Computed values

| compound | symmetry | system | theory | remark | highest Γ-point phonon frequency [1/cm] | expt. |
|---|---|---|---|---|---|---|
| Pb₂CdI₆ | #162 | - | rVV10 | without LO-TO splitting | 114 | - |
| TaCr2Mn | F-43m | +2.4% biaxial strain in the (111) plane | AM05 | without LO-TO splitting | 281 | - |
| SrCuAsF | P4/nmm | - | SevenNet-0 (machine-learned potential) | without LO-TO splitting | 278 | - |
| ordered Al₀.₅In₀.₅P₀.₂₅As₀.₂₅Sb₀.₅ | #42 | -2% uniaxial strain along [100] | HSE06 | without LO-TO splitting | 380 | - |
| CsCuF₅ | #71 | - | HISS | without LO-TO splitting | 708 | - |
| Zr₂Co | #139 | on the lattice of Ti2Co | PBEsol | without LO-TO splitting | 296 | - |
| Rb₂TlNO₄ | #44 | - | MACE-MPA-0 (machine-learned potential) | without LO-TO splitting | 870 | - |
| AlSb | F-43m | +0.75% biaxial strain in the (110) plane | PBEsol | without LO-TO splitting | 309 | unstrained AlSb (F-43m): highest zone-centre phonon = 319 cm⁻¹ (infrared reststrahlen reflectivity) |
| LiRuF6 | P312 | +1.2% biaxial strain in the (0001) plane | SevenNet-l3i5+D3(BJ) (machine-learned potential) | without LO-TO splitting | 618 | - |
| Ge₇C | #38 | +1.6% biaxial strain in the (001) plane, other dimensions held | PET-MAD-S 1.6 (machine-learned potential) | without LO-TO splitting | 527 | - |
| KCd₂InSe₄ | #121 | +3% biaxial strain in the (001) plane | WC | doubtful: it relaxed to a cell whose proportions differ from the given one's by over 8%; without LO-TO splitting | 223 | - |
| RuB | P-6m2 | +3.6% biaxial strain in the (11-20) plane | r²SCAN | without LO-TO splitting | 493 | - |
| Y3PdIn2 | P-3m1 | - | PBEsol | without LO-TO splitting | 178 | - |
| ordered CaTe₀.₂₅Se₀.₇₅ | #166 | - | r²SCAN | without LO-TO splitting | 252 | - |
| FeNiAl₂ | #123 | - | PBEsol | without LO-TO splitting | 393 | - |
| L12 ZrPt3 | Pm-3m | +1.5% biaxial strain in the (001) plane, other dimensions held | r²SCAN | without LO-TO splitting | 157 | - |
| ordered Ba₀.₅Ca₀.₅O | #194 | - | PBEsol | without LO-TO splitting | 488 | - |
| ZrNbW₂N₄ | #25 | - | PBEsol | without LO-TO splitting | 652 | - |
| Rh₂Ni₃ | #71 | -0.5% biaxial strain in the (100) plane | SevenNet-l3i5 (machine-learned potential) | without LO-TO splitting | 238 | - |
| SnPt2S4Se2 | P3m1 | -3% uniaxial strain along [1-100] | HSE06+D3(BJ) | without LO-TO splitting | 364 | - |
| PtPbPO₆ | #149 | on the lattice of PtPbAsO6 | PBEsol | without LO-TO splitting | 696 | - |
| TeOCl₂ | #29 | - | HSE06+D3(BJ) | doubtful: it relaxed to a cell whose proportions differ from the given one's by over 8%; without LO-TO splitting | 765 | - |
| Nb₂PtNi | #123 | - | LDA | without LO-TO splitting | 275 | - |
| V₂Al₃ | #12 | -1% uniaxial strain along [001] | r²SCAN | without LO-TO splitting | 381 | - |
| FrRbK2OBr2 | I4mm | - | PBEsol | without LO-TO splitting | 256 | - |
| BaCa₃MgTe₅ | #8 | - | PET-OMAD-S+D3(BJ) (machine-learned potential) | without LO-TO splitting | 221 | - |
| Ga₄N₂PAs | #111 | - | PBEsol | without LO-TO splitting | 474 | - |
| VRh₇ | #225 | - | HSE06 | without LO-TO splitting | 267 | - |
| NaCdClBr₂ | #11 | - | r²SCAN | without LO-TO splitting | 239 | - |
| NbTe₂Br₂ | #2 | - | rev-vdW-DF2 | without LO-TO splitting | 260 | - |
| Cr₃N₂ | #166 | - | PET-OMat-S (machine-learned potential) | without LO-TO splitting | 536 | - |
| Y2ScInN4 | P4/mmm | -1.5% biaxial strain in the (001) plane | MACE-MPA-0 (machine-learned potential) | without LO-TO splitting | 468 | - |